Crystal	Space group	System	lab value	Theory	Remark	Result
SbNO	I212121	-	-	LDA	-	electron effective mass m* 0.42 m0
tetragonal Au4S4Zr	I-42m	-	-	SevenNet-0 (machine-learned potential)	-	mean atomic volume 24.7 Å^3/atom
URe2	P63/mmc	+3% uniaxial strain along [0001]	-	PBEsol	doubtful	energy relative to the unstrained structure 8.479 meV per atom
rhombohedral MgN2Sn	R-3m	-	-	SevenNet-0 (machine-learned potential)	-	shear modulus (VRH average) 45.10 GPa; Hill-averaged Young's modulus 125.3 GPa; elastic modulus C11 317.0 GPa; elastic modulus C12 146.2 GPa; elastic modulus C13 111.4 GPa; elastic modulus C33 331.4 GPa
orthorhombic AuClI2K4	Imma	-	-	WC	doubtful: it includes the strain energy of another functional's geometry	energy relative to the P-1 ordering -6.904 meV per atom
tetragonal perovskite BaO3Ti	-	-	volume = 12.86 Å³/atom (diffraction)	vdW-DF-C09	-	mean atomic volume 12.7 Å^3/atom
orthorhombic Pd8TaZr	Cmmm	-	-	MACE-MPA-0 (machine-learned potential)	-	frequency of the lowest Γ-point optical mode (negative values denote imaginary frequencies) 76.70 cm⁻¹
ZnGeN2	R3m	-	-	PBEsol+D3(BJ)	-	ΔHf -0.17 eV/atom
tetragonal ordered Sr0.5Ca0.5F2	P4/mmm	ε_biax = -3% in the (001) plane	-	HSE06	-	electron effective mass m* 0.59 m0
C2N2S2Se	Pnma	+2.4% biaxial strain in the (001) plane	unstrained C2N2S2Se (Pnma): volume = 20.37 Å³/atom (diffraction)	r2SCAN+D3(BJ)	-	mean atomic volume 19.6 Å^3/atom
triclinic Ag3AuS6	P1	-	-	PBEsol	doubtful: two programs disagree under PBEsol	ΔHf 0.15 eV/atom
CsCl-type PbS	-	-	-	r2SCAN	-	average DOS within approximately ±0.2 eV of the Fermi level 0.223 states/eV per atom; average Fermi velocity 3.745 10⁵ m/s